HfPtSe6Sn (No. 146) (at 3 GPa) was studied in HSE06+D3, where its theoretical E_gap equals 1.00 eV.
Within HSE06 hybrid DFT, ordered Ba0.25Ca0.75S (No. 65) is found to have a theoretical E_gap of 3.21 eV.
Within vdW-DF2, CuMnSc2Si4 (No. 38) is found to have a theoretical E_gap of 0.00 eV.
Pb6S2SeTe3 (No. 12) was studied in WC, where its theoretical E_gap equals 0.52 eV.
Se10Sn4V (No. 164) was studied in r2SCAN+D3(BJ), where its theoretical E_gap equals 0.00 eV.
Kr (No. 225) (at 3 GPa) was studied in DFT-LDA, where its theoretical E_gap equals 6.89 eV. As measured, Kr (solid, Fm-3m) at ambient pressure has a band gap of 11.7 eV (20 K, optical absorption).
ZrCrSb (Pnma) (+0.8% uniaxial strain along [010]) was studied in r2SCAN meta-GGA, where its theoretical E_gap equals 0.00 eV.
Within SCAN+rVV10, CoNbNi (No. 63) is found to have a theoretical E_gap of 0.00 eV.
ordered Cu2ZnSn0.5Ge0.5Se4 (No. 5) (at 1 GPa) was studied in r2SCAN meta-GGA, where its theoretical E_gap equals 0.20 eV.
AgC6F5 (No. 63) ([001], [100] shear strain component = +3.38%) was studied in GW (G0W0 from r2SCAN), where its theoretical E_gap equals 5.00 eV.
F4La2SrTe2 (No. 139) (+1% [001] uniaxial strain) was studied in HSE06 hybrid DFT, where its theoretical E_gap equals 1.37 eV.
SZn (No. 136) was studied in DFT-LDA, where its theoretical E_gap equals 2.11 eV. As measured, SZn (phase not stated) has a band gap of 3.6 eV (bulk).
Within HSE12, GeO2 (Fm-3m) is found to have a theoretical E_gap of 1.55 eV. As measured, GeO2 (rutile, P42/mnm) has a band gap of 4.68 eV (10 K, optical absorption).
Within HSE06+D3(BJ), Mo3S6SnTe2 (No. 156) is found to have a theoretical E_gap of 0.00 eV.
Within HSE06@PBE, F2Na4SrTe2 (No. 123) is found to have a theoretical E_gap of 1.39 eV.
TaVSi6C8 (Pm) (+1.5% uniaxial strain along [100]) was studied in PBEsol+DMFT, where its theoretical E_gap equals 0.00 eV.